Task: estimate the r2SCAN result for half-Heusler BiNiY (under an applied pressure of 8 GPa).
Answer: electron effective mass m* 0.68 m0

Q: What does PBEsol give for PbSn4SeTe4 (space group I4mm) (+3% biaxial strain in the (100) plane)?
A: The ΔE vs. the undeformed cell is 11.69 meV atom⁻¹ and the mean in-plane normal stress in the tension-positive convention is 1.791 GPa.

Q: What does PBEsol give for L21 CuNi2Sb?
A: The calculated Eg is 0.00 eV.

Q: What does PET-OMat-S (machine-learned potential) give for ZnPd5Ti (space group P4/mmm, no. 123) (remark: without LO-TO splitting)?
A: The ω_max(Γ) is 231 cm-1.

Task: estimate the HSE06 result for Rb4Li2BiSb (space group Amm2) (-1.5% uniaxial strain along [001]).
Answer: unit-cell parameter a 6.623 Å, unit-cell parameter b 11.19 Å, lattice parameter c 8.721 Å, density 3.529 g/cm^3, average distance from each atom to its closest neighbor 3.222 Å and minimum distance from Sb to its nearest neighbors 2.673 Å

Q: What does PBEsol give for Au5La (space group F-43m, no. 216)?
A: The electrical resistivity at 300 K is 46.7 μΩ cm.

Q: What does PBEsol give for AgBC4PN3 (space group R3m, no. 160)?
A: The ΔHf is 0.51 eV/atom.

Q: What does PBEsol give for NaBrF2 (space group P63/mmc, no. 194) (under an applied pressure of 4 GPa)?
A: The softest optical mode frequency at q = 0 (negative if unstable) is -58.68 cm-1.

Task: estimate the r2SCAN0 result for AlN (space group R3m, no. 160).
Answer: calculated smallest direct gap 6.750 eV
Experiment gives AlN (F-43m) a smallest direct gap of 5.93 eV (film, spectroscopic ellipsometry).

Q: What does HSE03 give for Ni2Sc2Ge (space group Immm, no. 71) (+3% (010) biaxial strain)?
A: The softest optical mode frequency at q = 0 (negative if unstable) is 118.4 cm-1.

Task: estimate the r2SCAN+SOC result for damiaoite (In2Pt) (under uniaxial strain of +2.25% in the [110] direction).
Answer: average volume per atom 22.0 Å³/atom
In experiments on unstrained In2Pt (Fm-3m), the volume is 21.48 Å³/atom (diffraction).

Task: estimate the r2SCAN result for Ni3CuLa6 (space group Amm2, no. 38).
Answer: ΔHf -0.13 eV/atom